Calculated properties

r2SCAN predicts that CoPdNi<sub>2</sub>Si<sub>4</sub> (Pm) (+3% biaxial strain in the (001) plane) has a cell volume per atom of 12.9 Å^3/atom.
r2SCAN predicts that argyrodite Li<sub>6</sub>PO<sub>5</sub>Br (+0.5% biaxial strain in the (001) plane) has a theoretical bandgap energy of 6.23 eV.
HSE06 predicts that AuAg2Bi4 (C2/m) has a theoretical bandgap energy of 0.00 eV.
LDA gives W<sub>3</sub>MoS<sub>8</sub> (Imm2) a theoretical bandgap energy of 0.74 eV. As measured, Mo0.25W0.75S2 (alloy, P63/mmc) has a band gap of 2.27 eV (1 layer, 300 K, scanning tunnelling spectroscopy).